- rock-salt NaCl: DFT (r2SCAN) calculated band gap 5.81 eV; vs measured: band gap = 8.6 eV (298 K)
- WMoN (space group Imma), (110)-oriented surface, 7.5 Å film: DFT (r2SCAN) calculated band gap 0.00 eV
- InAl2As2Sb (space group Imm2), (100)-oriented surface, 6.3 Å film: HSE06@PBE calculated band gap 0.70 eV
- WMoReS6 (space group Cm), two-dimensional crystal, 2 layers: optB88-vdW calculated band gap 0.00 eV
- In2AlPAs2 (space group Cm), (010)-oriented surface, 4.2 Å film: PBE0@PBE calculated band gap 3.16 eV
- Rb2CaH4, film with its surfaces parallel to the (001) planes, about 15 Å thick: hybrid DFT (HSE06) calculated band gap 4.04 eV
- CaNiZnP2 (space group I-4m2), (100)-oriented surface, 5.8 Å film: PBE+rVV10L calculated band gap 0.00 eV
- SrSnS2 (space group P2_1/c): DFT (r2SCAN) calculated band gap 1.55 eV
- Sn (space group I4/mmm): hybrid DFT (HSE06) calculated band gap 0.00 eV; vs measured: Sn (α (gray tin), Fd-3m): band gap = 0.0 eV (zero-gap)
- m-LaNbO4, (010)-oriented surface, 11.4 Å film: DFT (PBE) calculated band gap 3.58 eV; vs measured: LaNbO4 (C2/c): optical gap = 4.35 eV (from a fit that allows for excitons, at an unstated temperature, by diffuse reflectance, on a powder)
- HfTiO4 (space group I-4m2): hybrid DFT (HSE06) calculated band gap 3.71 eV; vs measured: HfTiO4 (orthorhombic, Pbcn): optical gap = 3.42 eV (film, annealed, indirect allowed transition, XPS Hf:Ti 0.38:0.62, optical absorption)
- TiMo3C2N2 (space group P3m1): AM05 calculated band gap 0.00 eV
- argutite (GeO2), (100)-oriented surface, 13.3 Å film: HSE06@PBE calculated band gap 3.75 eV; vs measured: bulk GeO2 (rutile, P42/mnm): band gap = 4.68 eV
- CaC2-type LuC2, (100)-oriented surface, 8.8 Å film: DFT (PBEsol) calculated band gap 0.00 eV; vs measured: bulk LuC2 (I4/mmm): band gap = 0 eV (a metal, no gap)
- rock-salt CsF (space group Fm-3m), (110)-oriented surface, 17.1 Å film: DFT (PBEsol) calculated band gap 4.46 eV; vs measured: bulk CsF (Fm-3m): band gap = 10.0 eV
- sulvanite-type Cu3NbS4: DFT (LDA) calculated band gap 1.61 eV
- Si3GeSn2 (space group Imm2), (100) surface, 8.2 Å film, hydrogen-capped: hybrid DFT (HSE06) calculated band gap 1.57 eV
- Cd2In3GaS8 (space group C2): DFT (r2SCAN) calculated band gap 1.40 eV
- BaH2 (space group Pnma), (001) surface, 3.9 Å film: DFT (PBEsol) calculated band gap 2.41 eV
- T2-MgAl2C2, (10-11)-oriented surface, 10.5 Å film: HSE06@PBE calculated band gap 2.35 eV
- InGaZnO4 (space group Cm): HSE06@PBE calculated band gap 3.06 eV; vs measured: InGaZnO4 (R-3m): band gap = 3.5 eV (single crystal)
- NaCuHf2Se5 (space group Cmcm): hybrid DFT (HSE06) calculated band gap 1.32 eV
- Ga4Al2AsN3P2 (space group C2): DFT (PBE) calculated band gap 0.25 eV
- LiZn (space group Pm-3m), (110) surface, 17.2 Å film: DFT (PBE) calculated band gap 0.00 eV